DFT results

With r2SCAN+U, we obtain for MnTa2O6 (Pbcn) a bulk-to-shear modulus ratio of 2.18, a longitudinal sound velocity of 5.56 km s⁻¹, a speed of sound (transverse waves) of 2.96 km s⁻¹, a Debye velocity of 3.31 km s⁻¹, a Debye temp. of 432 K and a glass limit of κ_lat of 1.2 W/m-K.

Calculations on PdZnIn (I4/mmm, #139) with r2SCAN yield an unscreened intraband plasma energy of 7.10 eV, a lowest volume plasmon energy Ep of 12.34 eV, a plasmonic quality factor −ε1/ε2 at 633 nm of 1.4, a solar-weighted absorptance of an optically thick sample of 28 %, a VLT (10 nm film) of 43 % and a hyperbolic window width of 0.00 eV.

Calculations on Sr3Ce3NpN8 (R-3m, #166) with r2SCAN shifted to the HSE06 gap yield a static index of refraction (electronic only) of 2.55, an ε∞ of 6.48, a 589 nm refractive index of 2.75, a long-wavelength refractive-index anisotropy of 0.320, a refractive-index anisotropy at 589 nm of 0.416 and an absorption threshold for vertical transitions at α = 1 μm⁻¹ of 2.43 eV.

With r2SCAN, we obtain for Mg4RhPtIn2 (P-6m2, #187) a CIE 1976 lightness of 79, a colour parameter a* of -4, a yellowness (b*) of 8 and a C* value in CIELAB color space of 9.

Calculations on Ti4TaPt5 (P4/mmm, #123) with r2SCAN yield a closest Ti–Pt contact distance of 2.77 angstrom and a first-neighbor distance r(Ta–Ta) of 2.81 angstrom.

Calculations on Rb2UPuO6 (Fm-3m, #225) with r2SCAN yield an abs(m_spin) on Pu (SOC) of 3.36 μB and a net spin magnetisation including spin-orbit coupling of 3.82 μB per formula unit.

Calculations on YMgInAl (Pmmm, #47) with r2SCAN yield an atomic volume of 22.4 Å³ per atom.

With r2SCAN+rVV10, we obtain for Ce3GaBr3 (Pm-3m, #221) an atomic volume of 31.5 Å³ per atom. When Ce3GaBr3 (Pm-3m) is measured, the volume is 30.92 Å³/atom (293 K, diffraction).

Calculations on C6H4Au2Cl6N2S2 (C2/c, #15) with r2SCAN+rVV10 yield a me* (19° from a*) of 1.4 m0, an effective mass of electrons along the crystallographic b axis of 8.0 m0 and an electron effective mass in a direction tilted 19 degrees from the c axis of 24 m0.

With r2SCAN+rVV10, we obtain for YPuNBr3 (C2/m) a Vzz at the Y nucleus of 10.3 ×10²¹ V/m², an EFG asymmetry parameter η at the Y site of 0.47, a Vzz at the N nucleus of 1.15 ×10²¹ V/m², an EFG asymmetry parameter η at the N site of 0.44, an absolute value of the nuclear quadrupole coupling constant of nitrogen of 0.571 MHz and a highest nuclear quadrupole resonance frequency of nitrogen of 0.491 MHz.

With r2SCAN, we obtain for BaPt4B (P6/mmm, #191) a λ at the reflectance dip of 420 nm and a dip reflectivity R_dip of 46 %.

Calculations on Mg4P2O (I4/mmm, #139) with r2SCAN yield an electron effective mass mn* (density of states) of 0.57 m0, a NC (300 K) of 1.1e+19 cm^-3, a gap to the next-higher conduction band of 1.40 eV, a valence-band hole effective mass of 0.71 m0, a valence-band density-of-states effective mass of 2.1 m0 and a Nv at 300 K of 7.5e+19 cm^-3.

With r2SCAN+rVV10 shifted to the HSE06 gap, we obtain for WP4O13 (P-1, #2) a refractive index at 589 nm at 40° to the c axis of 1.84, a refractive index for 589 nm light polarised at an angle of 36° to the b-axis of 1.97 and an index of refraction at 24° to the a-axis for a wavelength of 589 nm of 2.01.

Calculations on Hf2ON2 (P1, #1) with r2SCAN yield an elastic stiffness constant C45 of 7.6 GPa, an elastic stiffness constant C46 of 0.1 GPa and an elastic stiffness constant C56 of 0.1 GPa.

Calculations on C8H6ClNO4 (P-1, #2) with r2SCAN+rVV10 yield an absolute value of the nuclear quadrupole coupling constant of chlorine of 73.2 MHz and a highest nuclear quadrupole resonance frequency of chlorine of 36.9 MHz.

With r2SCAN, we obtain for LaMg8Ir4 (I4/mmm, #139) a CIE 1976 lightness of 75, a colour parameter a* of -2, a yellowness (b*) of 1 and a C* value in CIELAB color space of 2.